## orthorhombic Zr₃Mo₁₃ in Amm2, no. 38, keeping the V₃Mo₁₃ lattice
HSE06 results
computed band gap: 0.00 eV

## BiTiF6 in R-3
LDA results
computed band gap: 0.00 eV

## trigonal RbIrSbO₆ in P312, no. 149, +5.4% shear, axes [11-20] and [0001]
r2SCAN results
remark: doubtful: the gap is so narrow that the bands may be crossed or inverted
computed band gap: 0.09 eV

## fcc Pt, uniaxial [001] strain of -2.4%
HSE06 results
computed band gap: 0.00 eV
measured: unstrained Pt (Fm-3m): band gap 0 eV (a metal, no gap)

## high quartz (SiO₂)
GW (G0W0@PBE) results
computed band gap: 8.71 eV
measured: SiO2 (amorphous, fused silica): band gap 9.0 eV (298 K)

## NiSeO3 in Pnma, -4.5% biaxial strain in the (001) plane
r2SCAN results
remark: not the ground state
computed band gap: 2.21 eV

## hexagonal VRu₃ in P6₃/mmc, no. 194
r2SCAN results
computed band gap: 0.00 eV

## rhombohedral Nb₅C₄N in R-3m, no. 166
HSE06 results
computed band gap: 0.00 eV

## SrOsFeS6 in P-31m
HSE06 results
computed band gap: 0.00 eV

## SrPdAuAsSb in P4/nmm
optB88-vdW results
computed band gap: 0.00 eV

## Sc2Zn2O5 in P-3m1
evGW0@r²SCAN results
computed band gap: 4.54 eV

## C₃NH₅Cl, two-dimensional (2D) nanosheet
PBEsol results
computed band gap: 4.20 eV

## orthorhombic ordered Cd₀.₂₅Zn₀.₇₅S₀.₅Se₀.₅ in Cmm2, no. 35, keeping the PbZn₃S₂Se₂ lattice
SOGGA11-X results
computed band gap: 3.50 eV

## trigonal ordered Al₀.₇₅Ga₀.₂₅SF in P3m1, no. 156
HSEsol results
computed band gap: 4.84 eV

## wurtzite ZnSe in P6₃mc, no. 186
GW (G0W0@HSE06) results
computed band gap: 2.88 eV
measured: band gap 2.8 eV (wurtzite, 300 K, direct)

## monoclinic Cu₂HgSiSTe₃ in Cm, no. 8
TASK results
computed band gap: 0.48 eV